DFT results

compound  symmetry  system  functional  calculated smallest valence-to-conduction band gap at the same k-point [eV]  observed
SnGe$_{2}$SeTe$_{2}$  No. 156  -  HSE06@PBE  0.825  -
WMoSe4  C2/m  sheet, 2 layers  PBE+D3(BJ)  1.314  bulk WMoSe4 (alloy, P63/mmc): smallest direct gap 1.56 eV (optical absorption at room temperature)
HfSSe  C2/m  -  HSE06@PBE  1.232  -
InGaSe$_{2}$  No. 8  2D sheet, 1-layer slab  HSE06@PBE  2.554  -
AlAs (aluminum arsenide)  -  (110)-oriented film, approximately 14 Å thick  HSE06@PBE  2.066  -
Ga2AlN3  P3m1  (11-20) surface, 4.8 Å film  HSE06  2.507  Ga2AlN3 (alloy, P63mc): band gap 4.09 eV (film, photoluminescence peak)
HfPtS$_{2}$Se$_{2}$  No. 6  -  PBE+D3(BJ)  0.723  -
Pb4S2SeTe  R3m  (11-20) surface, 4.4 Å film  r2SCAN0  2.992  -
fluorite cadmium(II) fluoride  -  -  LAK  4.179  smallest direct gap 8.7 eV
Rh2O3(II)-type indium sesquioxide(010)  -  slab thickness = 8.4 Å  HSE06@PBE  1.524  bulk In2O3 (Ia-3): band gap 2.6 eV
TiSnS$_{4}$  -  (110)-oriented film, film thickness ~8 Å, plane indexed on the ordered lattice, Se replacing the outermost S atoms  HSE06  1.329  -
ZnSnO3  C2/m  (001) surface, 6.0 Å film  optB88-vdW  1.893  bulk ZnSnO3 (R-3): optical gap 3.7 eV (at an unstated temperature, by optical absorption)